formula & symmetry & system & functional & remark & result & expt. \\
\hline
Mg$_{3}$Cd$_{2}$ZnSe$_{6}$ & P1 & Cm site ordering, fraction of unlike pairs = 40% & DFT-PBEsol & - & a 4.199 Å; b 8.041 Å; c-axis lattice parameter 9.990 Å; ρ$_{calc}$ 4.424 g/cm³; mean nearest-neighbor separation 2.537 Å & - \\
Cs$_{3}$Rb$_{2}$Cl$_{5}$ & P4/mmm & - & DFT (LDA) & - & hole conductivity effective mass (directional harmonic mean) 1.163 m0 & - \\
HfOs & Pm-3m & +2% biaxial strain in the (111) plane, other dimensions held & DFT-r2SCAN & - & N(E) within ~0.2 eV of E$_{F}$ 0.124 states/eV per atom & - \\
PtS$_{2}$ & P-3m1 & +3% uniaxial deformation along [1-100] & MACE-MPA-0+D3(BJ) (machine-learned potential) & doubtful: it relaxed to a cell whose proportions differ from the given one's by over 8% & strain energy E$_{s}$ 6.784 meV per atom; uniaxial stress σ (positive in tension) 4.137 GPa & - \\
cubic SrVO$_{3}$ & Pm-3m & alternating spin-up and spin-down (111) planes & DFT-PBEsol & doubtful & largest local magnetic moment (spin contribution) 0.002 μ_B & - \\
SnGe$_{3}$Se$_{8}$ & P-4 & - & DFT (LDA) & doubtful: it relaxed to a cell whose proportions differ from the given one's by over 8% & average volume per atom 25.7 Å³ per atom & - \\
Sr$_{2}$TiPbO$_{6}$ & P4/mmm & under an applied pressure of 3 GPa & SevenNet-l3i5 (machine-learned potential) & - & average volume per atom 13.6 Å³ per atom & - \\
Ca$_{2}$CuO$_{2}$Br$_{2}$ & - & 2D sheet, both in-plane lattice constants changed by +1.6% & DFT-PBEsol & - & mean nearest-neighbor separation 2.377 Å; z$_{max}$ − z$_{min}$ of the atomic positions 5.883 Å; shortest Br–X distance (X in the first shell) 2.942 Å; largest Br–ligand distance in the first coordination shell 3.083 Å & - \\
BaPbFeBiO$_{6}$ & F-43m & FM & HSEsol & - & net magnetization 0.31 μ_B/atom & - \\
HfP2S6 & Fdd2 & - & DFT-r2SCAN & - & ρ$_{calc}$ 2.912 g/cm³; mean nearest-neighbor separation 2.077 Å; a 7.971 Å; b 11.43 Å; c-axis lattice parameter 21.67 Å; mean distance between the hafnium site and the 6 closest atoms 2.546 Å & - \\
NiRuAl$_{2}$ & P4/mmm & - & DFT (LDA) & - & formation energy per atom -0.70 eV per atom & - \\
SrZnF$_{4}$ & P4/mmm & - & DFT-r2SCAN & doubtful: it includes the strain energy of another functional's geometry & formation energy per atom -3.26 eV per atom & - \\
La$_{2}$ScTa & Pmm2 & - & vdW-DF-cx & doubtful & mean Fermi speed 2.384 10⁵ m/s & - \\
MnPtAs & P4$_{2}$/mmc & - & DFT-r2SCAN & - & ρ$_{calc}$ 9.861 g/cm³; mean nearest-neighbor separation 2.617 Å; a 4.107 Å; c-axis lattice parameter 6.488 Å; mean distance between the arsenic site and the 10 closest atoms 2.857 Å & - \\
YPtSb & F-43m & - & GW (G0W0 from LDA) & - & computed E$_{g}$ 0.70 eV & band gap 0.16 eV (high-temperature resistivity) \\
rock-salt YS & Fm-3m & - & WC & - & average volume per atom 20.3 Å³ per atom & volume 20.65 Å³/atom (diffraction) \\
Mg2BrCl3 & P-1 & - & PBE+D3(BJ) & - & formation energy per atom -1.93 eV per atom & - \\
Ag2LiCl2Br & P3m1 & +1.5% biaxial strain in the (0001) plane & GLLB-SC & - & computed E$_{g}$ 3.64 eV & - \\
MgBr$_{2}$ & P-3m1 & - & rev-vdW-DF2 & - & average volume per atom 26.6 Å³ per atom & - \\
Nb$_{4}$CN$_{3}$ & Pmm2 & under an applied pressure of 6 GPa & DFT-PBE & - & average volume per atom 10.8 Å³ per atom & - \\
ZrNiSi$_{2}$ & P4/mmm & - & WC & - & average volume per atom 14.2 Å³ per atom & - \\
HfNiSi & F-43m & -2.25% biaxial strain in the (001) plane & DFT-PBE & doubtful & average electronic part of the relative permittivity 19.66; direction-averaged n(0) 4.434 & - \\
SrPbSe$_{2}$ & R-3m & lattice fixed to that of CaPbSe$_{2}$ & DFT (LDA) & - & incompressibility 76 GPa & - \\
W$_{2}$Se$_{3}$S & Cm & -1.5% isotropic strain within the (100) plane & GFN1-xTB (tight binding) & doubtful & electron effective mass 0.59 m0 & - \\
HfSi$_{2}$O$_{6}$ & C2 & - & DFT-PBE & - & a 9.901 Å; b 5.011 Å; c-axis lattice parameter 5.879 Å; ρ$_{calc}$ 3.766 g/cm³; mean nearest-neighbor separation 1.666 Å; angle between the a and c axes of the conventional cell 91.82 deg & - \\
rock salt TiN & - & -1% uniaxial deformation along [001] & PET-OMat-S (machine-learned potential) & without LO-TO splitting & highest-frequency Γ mode without LO–TO splitting 513 cm-1 & - \\
YGaAl2N4 & C2/m & - & DFT-PBEsol & - & average volume per atom 10.2 Å³ per atom & - \\
Ta2NbTiN4 & P3m1 & +0.5% biaxial strain in the (0001) plane & PET-OMat-S (machine-learned potential) & - & average volume per atom 10.6 Å³ per atom & - \\
Na$_{2}$CoNiO$_{4}$ & P-3m1 & - & DFT (LDA) & - & computed E$_{g}$ 0.00 eV & - \\
Fe$_{2}$PBr & R-3m & under an applied pressure of 3 GPa & DFT-PBEsol & - & net magnetization 0.49 μ_B/atom & - \\
TiMo$_{2}$PtTe$_{8}$ & Pmm2 & - & rev-vdW-DF2 & - & formation energy per atom -0.32 eV per atom & - \\
Ge2Sb4Se3Te5 & R3m & +2.25% biaxial strain in the (0001) plane & rev-vdW-DF2 & - & average volume per atom 29.7 Å³ per atom & - \\